First-principles data

At the hybrid DFT (HSE06) level, B$_{2}$BiP (R3m, rhombohedral) (with the lattice vectors of B$_{2}$PSb) shows a calculated smallest direct gap of 1.533 eV.
At the B1WC level, TiSnS4 (I-4) (on the lattice of HfSnS4) shows a calculated smallest direct gap of 2.186 eV.
According to vdW-DF-cx, AsSb$_{3}$Se$_{2}$Te$_{4}$ (R3m, rhombohedral) has a calculated smallest direct gap of 0.196 eV.
According to GW (G0W0@r²SCAN), B5P3AsSb (R3m) has a calculated smallest direct gap of 2.324 eV.
According to M11, MgCd2WN4 (I-42m) has a calculated smallest direct gap of 8.650 eV.
According to mTASK, AlAsB$_{2}$P$_{2}$ (Imm2, orthorhombic) ((100) biaxial strain, ε = -0.5%) has a calculated smallest direct gap of 0.892 eV.
According to hybrid DFT (HSE06), Cd3ZnS2Te2 (P3m1) (at 6 GPa) has a calculated smallest direct gap of 1.048 eV.
Measurements on unstrained CdCu2S4Si (orthorhombic, Pmn21) find a band gap of 2.45 eV. At the GW (G0W0@r²SCAN) level, CdCu$_{2}$S$_{4}$Si (Pmn2$_{1}$, orthorhombic) (uniaxially strained by -1.5% along [010]) (remark: doubtful: the differences between the cells may be largely numerical noise or rounding) shows a calculated smallest direct gap of 1.878 eV.
In the lab, LiAlSe2 (Pna21) shows a band gap of 3.6 eV (powder, optical band gap). According to hybrid DFT (HSE06), lithium aluminum selenide (P$\bar{4}$m2, tetragonal) has a calculated smallest direct gap of 2.906 eV.
According to GW (G0W0@r²SCAN), O$_{3}$ReZn (R$\bar{3}$, rhombohedral) has a calculated smallest direct gap of 1.287 eV.
At the vdW-DF3-opt1 level, stannite-type silver zinc tin sulfide ((110) biaxial strain, ε = +0.5%) (remark: doubtful: the gap is so narrow that the bands may be crossed or inverted) shows a calculated smallest direct gap of 0.073 eV.
According to DD-r²SCANH, CaZn2SeO6 (R-3) (on the lattice of CaZn2TeO6) has a calculated smallest direct gap of 4.827 eV.
As measured, Zn2SiO4 (willemite, R-3) has a band gap of 5.4 eV. According to HISS, zinc silicate (Imma, orthorhombic) has a calculated smallest direct gap of 5.392 eV.
At the BLYP level, Ga3AlNAs3 (Pmm2) shows a calculated smallest direct gap of 0.190 eV.
At the hybrid DFT (HSE06) level, Cd$_{3}$LiO$_{4}$Rb (Cm, monoclinic) (uniaxially strained by +1% along [010]) shows a calculated smallest direct gap of 2.081 eV, an energy relative to the unstrained cell of 0.363 meV/atom and a uniaxial stress, positive in tension of 0.731 GPa.
At the r²SCANh level, ilmenite-type zinc metasilicate (uniaxially strained by -2.25% along [1$\bar{1}$00]) shows a calculated smallest direct gap of 5.892 eV.